Calculated properties

crystal & space group & case & observed & theory & remark & result \\
\hline
delta′-Ti2N & I41/amd & -0.75% biaxial strain in the (001) plane & - & PBE & - & strain normal to the (001) plane 0.445 % \\
AlNi$_3$C & Pm$\bar{3}$m & - & - & r2SCAN & - & formation energy -0.21 eV per atom \\
selenium (Se) & P3$_1$21 & biaxially strained by -2% in the (0001) plane & - & PBE+D3(BJ) & - & energy relative to the unstrained cell 2.231 meV/atom; mean in-plane stress, positive in tension -0.704 GPa \\
ordered Ga$_{0.75}$Al$_{0.25}$Sb$_{0.75}$As$_{0.25}$ & Amm2 & biaxially strained by +1.2% in the (001) plane & - & PBE & - & lattice constant a 4.363 Å; lattice constant b 8.743 Å; lattice constant c 12.05 Å; density 4.886 g/cm³; mean distance to the nearest neighbour 2.608 Å; shortest distance from Sb to its first shell of neighbours 2.652 Å \\
Ag3Cu3Sn2 & Pm & +0.75% biaxial strain in the (001) plane & - & PBEsol & - & volume 16.1 Å³ per atom \\
L10 NiFe & P4/mmm & +1.5% uniaxial strain along [001] & unstrained Fe0.5Ni0.5 (alloy, Fm-3m): saturation moment per atom = 1.65 μB (magnetisation) & r2SCAN & - & net magnetic moment 1.76 μB per atom \\
hcp magnesium metal & - & biaxially strained by -2.4% in the (11$\bar{2}$0) plane & - & r2SCAN & - & lowest optical phonon at the zone centre (negative if imaginary) 134.8 cm⁻¹ \\
SnCdO$_2$ & P4mm & P = 4.5 GPa & - & rev-vdW-DF2 & doubtful: the gap is so narrow that the bands may be inverted & hole mass (harmonic mean over directions) 0.545 m_e \\